| crystal | symmetry | case | functional | result | observed |
|---|---|---|---|---|---|
| CuAu-type copper indium diselenide | - | - | PET-MAD-S 1.6 (machine-learned potential) | arithmetic mean of the Voigt and Reuss shear moduli 21.26 GPa; aggregate Young's modulus Y (VRH) 56.93 GPa; single-crystal elastic constant C11 96.50 GPa; single-crystal elastic constant C12 30.99 GPa; single-crystal elastic constant C13 50.12 GPa; single-crystal elastic constant C33 73.96 GPa | CuInSe2 (I-42d): shear modulus = 21.81 GPa (polycrystal, 295 K, from pulse-echo speeds of sound); CuInSe2 (chalcopyrite, I-42d): Young's modulus = 68.8 GPa (ultrasound) |
| MgHfZrIn | Pmma, no. 51 | 1 + 1 superlattice | PET-OMAD-S (machine-learned potential) | arithmetic mean of the Voigt and Reuss shear moduli 36.44 GPa; aggregate Young's modulus Y (VRH) 95.32 GPa; Poisson's ratio (Hill) 0.308; aggregate compressional wave velocity V$_P$ 4.018 km s⁻¹; speed of sound (shear waves, polycrystal) 2.116 km s⁻¹; θ$_D$ from elastic constants 255.9 K | - |